First-principles data

[SCAN] C2Zr3 in P6_3/mmc (remark: doubtful: it includes the strain energy of another functional's geometry): enthalpy of formation = -0.87 eV per atom
[GGA-PBE] AlCTaTi in R3m: enthalpy of formation = -0.62 eV per atom
[r²SCAN] PtS4Ta in P2/m (remark: doubtful: it includes the strain energy of another functional's geometry): enthalpy of formation = -0.69 eV per atom
[GGA-PBEsol] Al5As4InN2 in Pmm2: enthalpy of formation = -0.39 eV per atom
[PBE+D3(BJ)] copper gallium oxide (CuGaO2) in P3m1: enthalpy of formation = -1.04 eV per atom
[PBE+D3(BJ)] AlGaIn4P6 in Cm (remark: doubtful: it includes the strain energy of another functional's geometry): enthalpy of formation = -0.30 eV per atom
[GGA-PBE] KAlHf2O6 in Amm2: enthalpy of formation = -2.85 eV per atom
[revTPSS] Al3Ni2 in P4/mmm (remark: doubtful: it includes the strain energy of another functional's geometry): enthalpy of formation = -0.50 eV per atom; vs measured: Al3Ni2 (hexagonal, P-3m1): formation enthalpy -282.4 kJ/mol (298 K)
[SevenNet-l3i5 (machine-learned potential)] In2Ga in P-62m: enthalpy of formation = 0.04 eV per atom
[GGA-PBE] CoDy8Ga3 in P6_3mc: enthalpy of formation = -0.41 eV per atom
[PBE+U] Fe4NaO12V3 in P-1: enthalpy of formation = -1.96 eV per atom
[r2SCAN+rVV10] yttrium indium oxide (YInO3) in R32 (remark: doubtful: it includes the strain energy of another functional's geometry): enthalpy of formation = -2.90 eV per atom
[PBE+U] Al18Er2GdY3 in R3m: enthalpy of formation = -0.43 eV per atom
[GGA-PBEsol] ScGaAl2S6 in R3: enthalpy of formation = -1.14 eV per atom
[PET-MAD-S 1.6 (machine-learned potential)] C3Ge2Pb5 in P3m1: enthalpy of formation = 1.08 eV per atom
[optB88-vdW] BMg in P6_3/mmc: enthalpy of formation = 0.20 eV per atom
[PET-OMat-S (machine-learned potential)] BaSrGa4Te8 in C2: enthalpy of formation = -0.76 eV per atom
[GGA-PBE] Er3Fe13C2 in P6/mmm: enthalpy of formation = -0.10 eV per atom
[LAK] 18R-ZnS in R3m (remark: doubtful: it includes the strain energy of another functional's geometry): enthalpy of formation = -1.10 eV per atom; vs measured: ZnS (phase not stated): formation enthalpy -205.98 kJ/mol, or -1.0674 eV/atom (298.15 K)
[WC] rock-salt ScS in Fm-3m: enthalpy of formation = -2.02 eV per atom; vs measured: formation enthalpy -413 kJ/mol (powder, 298 K, mass-loss Knudsen effusion)
[GGA-PBE] AlBP2 in P-4m2: enthalpy of formation = -0.27 eV per atom
[r²SCAN] Ba2O6PbW in I4/m (remark: doubtful: it includes the strain energy of another functional's geometry): enthalpy of formation = -2.58 eV per atom
[WC] ordered Cd0.8Hg0.2S in Imm2 (remark: doubtful: it includes the strain energy of another functional's geometry): enthalpy of formation = -0.55 eV per atom
[GGA-PBE] Ba2BiNbO6 in P4/mmm: enthalpy of formation = -2.34 eV per atom
[PW91] Au3Pd3Sn2 in R-3m (remark: doubtful: it includes the strain energy of another functional's geometry): enthalpy of formation = -0.24 eV per atom
[LDA] Tl8TeS3Se4 in P3m1 (remark: doubtful: it includes the strain energy of another functional's geometry): enthalpy of formation = -0.12 eV per atom
[GGA-PBE] cubic Rb3Sb: enthalpy of formation = -0.33 eV per atom
[GGA-PBEsol] Ba2TiSnO6 in Pmm2: enthalpy of formation = -2.76 eV per atom
[optB86b-vdW] Ni3PtSi4Ti4 in Pm (remark: doubtful: it includes the strain energy of another functional's geometry): enthalpy of formation = -0.88 eV per atom
[GGA-PBE] LaLuO6Ti2 in P4/mmm: enthalpy of formation = -3.02 eV per atom
[MACE-MPA-0 (machine-learned potential)] AgO2Sc in R3m: enthalpy of formation = -2.31 eV per atom
[GGA-PBE] AsPt5Tl in P4/mmm: enthalpy of formation = -0.13 eV per atom